Calculated properties

NH4OF5 (C2) by r²SCAN → computed minimum direct band gap 3.92 eV
Ho2CrO6 (C2/c) by HSE06 (remark: 4f levels left out) → computed minimum direct band gap 3.05 eV
CdSb2Br2 (P-3m1) by HSE06 → computed minimum direct band gap 1.31 eV
Rb2Te3 (Pnma) by HSE06 → computed minimum direct band gap 1.64 eV, computed SOC-corrected band gap 1.37 eV
As3PS6 (P1) by r2SCAN+D4 → computed minimum direct band gap 1.87 eV
rhombohedral KIO3 by HSE06 → computed minimum direct band gap 3.95 eV, computed SOC-corrected band gap 3.76 eV, theoretical density 3.85 g/cm3, signed distance to the hull of all other phases (positive above) 7 meV atom⁻¹; vs experiment: KIO3 (P1): optical gap 4.02 eV (single crystal, 298 K, optical absorption edge), density 3.99 g/cm³
CsCrI3 (C2/c) by HSE06 → computed minimum direct band gap 2.30 eV
CsC2O2 (C2/m) by HSE06 → computed minimum direct band gap 4.29 eV
ordered Mg3.5Hg0.5Ta2O9 (P3) by HSE06 → computed minimum direct band gap 4.28 eV
HfNF (Pmmn) by HSE06 → computed minimum direct band gap 3.47 eV
CsOH (Cmc2_1) by HSE06 → computed minimum direct band gap 5.62 eV
SmBi(PO4)2 (P2_1) by HSE06 (remark: 4f levels left out) → computed minimum direct band gap 6.17 eV
BaSrNBr (R-3m) by HSE06 → computed minimum direct band gap 2.38 eV
K2LiNbO4 (Pca21) by r²SCAN → computed minimum direct band gap 5.09 eV
Li4BaN2 (Pmmm) by r²SCAN → computed minimum direct band gap 0.65 eV
NaInI4 (Pmn21) by HSE06 → computed minimum direct band gap 3.16 eV
TlCu3O2 (P-3m1) by HSE06 → computed minimum direct band gap 2.07 eV, theoretical density 6.59 g/cm3, signed distance to the hull of all other phases (positive above) 32 meV atom⁻¹
Pr2Ti2O5S2 (I4/mmm) by HSE06 (remark: 4f levels left out) → computed minimum direct band gap 2.05 eV
CaMg3Te4 (R-3m) by HSE06 → computed minimum direct band gap 2.81 eV
SrZnAsH (P3m1) by HSE06 → computed minimum direct band gap 2.03 eV, theoretical density 5.08 g/cm3, signed distance to the hull of all other phases (positive above) -71 meV atom⁻¹
scheelite-type BaMoO4 (I41/a) by HSE06 → computed minimum direct band gap 5.73 eV, theoretical density 4.88 g/cm3, signed distance to the hull of all other phases (positive above) -145 meV atom⁻¹; vs experiment: optical gap 4.5 eV (scheelite, powder, ball-milled 5 h at 500 rpm, crystallite size 24 nm, UV-Vis absorption), density 5.01 g/cm³ (tetragonal, 298 K)
Li6O(PO4)Br (F-43m) by HSE06 → computed minimum direct band gap 7.06 eV
Ge3TeF6 (P1) by HSE06 → computed minimum direct band gap 2.54 eV
Sb2O3 (Cmc2_1) by HSE06+D3 → computed minimum direct band gap 3.78 eV, theoretical density 5.84 g/cm3, signed distance to the hull of all other phases (positive above) 20 meV atom⁻¹; vs experiment: Sb2O3 (Pccn): band gap 3.32 eV (powder, UV-Vis diffuse reflectance); Sb2O3 (phase not stated): density 5.76 g/cm³ (one of two listed values)